Simulation summary

SnSi2O6 (space group C2/c), -1% biaxial strain in the (100) plane by HSE06@PBE -> theoretical lowest direct bandgap 5.238 eV
SnGe2SiO8 (space group Pmmm), +2% uniaxial strain along [010] by HSE06@PBE -> theoretical lowest direct bandgap 2.848 eV
ordered Mg0.5Zn0.5O (space group P3m1), +1% biaxial strain in the (0001) plane by PBEsol -> theoretical lowest direct bandgap 1.829 eV; vs experiment: Mg0.5Zn0.5O (alloy, P63mc): band gap 4.5 eV (film)
ordered Hf0.25Ti0.75O2 (space group C2/m), +1.6% uniaxial strain along [001], other dimensions held by RPBE -> theoretical lowest direct bandgap 1.935 eV
Sc2InN3 (space group P-3m1) by GW (G₀W₀@PBEsol) -> theoretical lowest direct bandgap 3.293 eV
In3Ga2P3As2 (space group R3m), at 3 GPa by B3LYP -> theoretical lowest direct bandgap 1.316 eV
B20 ruthenium monosilicide, at 4.5 GPa by PBEsol -> theoretical lowest direct bandgap 0.349 eV; vs experiment: RuSi (P213) at ambient pressure: band gap 0.31 eV (activated resistivity)
HfSiO4 (space group R-3m), at 8 GPa by PBE (remark: doubtful) -> theoretical lowest direct bandgap 3.592 eV